First-principles data

## InBi4Se7 in P-3m1, neutral Bi vacancy (V_Bi) (site 2 of 2), vs. pure elements, 36 atoms/cell
r2SCAN+D3(BJ) results
E_form: 2.67 eV

## ordered Hf0.5Ti0.5Zn in Fm-3m, neutral Hf vacancy (V_Hf), 32-atom supercell
r2SCAN+SOC results
electronic DOS in a window of about ±0.4 eV centered on the Fermi energy: 0.700 states/eV per atom

## RaPdO3 in P63mc
HSE06 results
theoretical largest energy gap near the Fermi level: 3.191 eV
theoretical E_gap (HOMO-LUMO): 3.191 eV

## Co23B6 in Fm-3m
PBEsol+DMFT results
long-time d-shell moment in the paramagnet (maximum over sites): 1.154 μB
max. instantaneous d moment: 1.753 μB

## (11-20)-oriented CsCrTe2 surface in R-3m, film thickness 4.1 Å
PBEsol results
theoretical band gap Eg: 0.00 eV

## zirconium disulfide in Cmc21
HSE06+D3(BJ) results
theoretical band gap Eg: 1.77 eV
measured: ZrS2 (phase not stated): band gap 1.68 eV (indirect)

## (001)-oriented Pd3Ag8 surface in C2/m, film thickness 9.8 Å
mBEEF results
remark: doubtful: it includes the strain energy of another functional's geometry
E_surf: 1.09 J/m²

## Sr4SbTe3 in Pm-3m, substitutional Bi impurity at the Sb site (Bi_Sb), 1 of 4 replaced
BEEF-vdW results
substitution energy: 0.26 eV

## Li2CO3 in P63/mcm, neutral C vacancy, 36-atom cell
DD-PBE0 results
theoretical largest energy gap near the Fermi level: 7.355 eV
theoretical E_gap (HOMO-LUMO): 7.355 eV
measured: undoped Li2CO3 (C2/c): optical gap 7.5 eV (roughly, between 7.1 and 7.6 eV by the onset's assumed shape, at 295 K, by reflection electron energy loss spectroscopy)

## (110)-oriented CrPd8 surface in I4/mmm, film thickness 11.6 Å
r²SCAN results
remark: not the ground state
electronic DOS in a window of about ±0.2 eV centered on the Fermi energy: 1.399 states/eV per atom
near-EF spin polarization: 38.83 %
highest spin moment of any atom: 3.226 μB

## (110)-oriented RuNi3Al4 surface in P4/mmm, film thickness 6.2 Å
PBEsol results
E_surf: 1.93 J/m²

## PbSbO2I in Cmcm
PBEsol results
lowest optical phonon frequency at Γ (imaginary shown as negative): 57.48 cm⁻¹
ε∞ (isotropic average): 7.289
mean long-wavelength refractive index: 2.700

## Ru3PtPd2Si3 in Pm
BEEF-vdW results
electronic DOS in a window of about ±0.4 eV centered on the Fermi energy: 0.696 states/eV per atom

## BaCu2HfSe4 in I222, (001) surface, 8.5 Å film
HISS results
theoretical band gap Eg: 3.45 eV

## SiC2N4 in Pn-3m, Mo substituting for Si, 1 in 8
vdW-DF2 results
remark: doubtful: it includes the strain energy of another functional's geometry
substitution energy: 2.61 eV

## TiTaIr2Co4 in Pmm2
r²SCAN results
electronic DOS in a window of about ±0.4 eV centered on the Fermi energy: 0.830 states/eV per atom

## Ba2Ge2As3P in C2
MACE-MPA-0 (machine-learned potential) results
ΔHf: -0.57 eV/atom

## Sc2PtPd in P4/mmm, substitutional Mn impurity at the Sc site (Mn_Sc), 1 of 16 replaced
r²SCAN results
a: 4.613 angstrom
lattice parameter c: 3.307 angstrom
mean dopant-site bond length (CN = 8): 2.855 angstrom
volume change per atom: -0.931 %

## potassium metaantimonate in Fd-3m, substitutional As impurity at the Sb site (As_Sb), 1 of 8 replaced
HSE06 results
theoretical largest energy gap near the Fermi level: 2.738 eV
theoretical E_gap (HOMO-LUMO): 2.738 eV

## MoCoNi2 in Cmcm, (001) surface, 6.2 Å film
r²SCAN results
E_surf: 2.51 J/m²

## Sc2AgGa2 in C2/m
r²SCAN results
electronic DOS in a window of about ±0.2 eV centered on the Fermi energy: 0.512 states/eV per atom

## dihafnium sulfide in P-3m1, substitutional Mo impurity at the Hf site (Mo_Hf), 1 of 18 replaced
TM results
electronic DOS in a window of about ±0.4 eV centered on the Fermi energy: 0.425 states/eV per atom

## (0001)-oriented Cr2Mn surface in P-3m1, film thickness 12.2 Å
vdW-DF3-opt1 results
remark: doubtful: it includes the strain energy of another functional's geometry
E_surf: 3.57 J/m²

## Ti5Ge2Si in Fmmm, neutral Si-on-Ti antisite defect (Si_Ti) (11-fold site), 32-atom supercell
r2SCAN+SOC results
electronic DOS in a window of about ±0.4 eV centered on the Fermi energy: 0.903 states/eV per atom

## SrNi2Zn3 in P6/mmm
AM05 results
electronic DOS in a window of about ±0.4 eV centered on the Fermi energy: 0.506 states/eV per atom

## MnWFeB2 in Cmmm
SevenNet-l3i5 (machine-learned potential) results
transverse acoustic velocity vT in polycrystalline form: 3.154 km/s
Debye temperature derived from elastic moduli: 493.8 K

## Mg2Cu3Zn in P63/mmc, substitutional Al impurity at the Zn site (Al_Zn), 1 of 6 replaced
PBEsol results
substitution energy: -0.31 eV

## 1T-hafnium ditelluride in P-3m1, substitutional Fe impurity at the Hf site (Fe_Hf), 1 of 9 replaced
PBEsol results
remark: doubtful: the run may have ended in a false, metastable or unconverged electronic or spin state
electronic DOS in a window of about ±0.4 eV centered on the Fermi energy: 0.436 states/eV per atom
net spin magnetisation per cell: 0.000 μB
highest spin moment of any atom: 0.000 μB

## Sr5Bi2O2 in P4/mmm, S substituting for O, 1 in 8
HSE06 results
theoretical largest energy gap near the Fermi level: 1.309 eV
theoretical E_gap (HOMO-LUMO): 1.309 eV

## Hf2Mn3Fe in P63/mmc
r²SCAN results
atomic volume: 16.0 Å^3/atom

## (101)-oriented MgGa2Te4 surface in I-42m, film thickness 21.4 Å
HSE06 results
theoretical Eg^dir: 1.629 eV

## Fe2CoSn3 in Cmmm
r²SCAN results
net magnetic moment μ: 1.10 μB per atom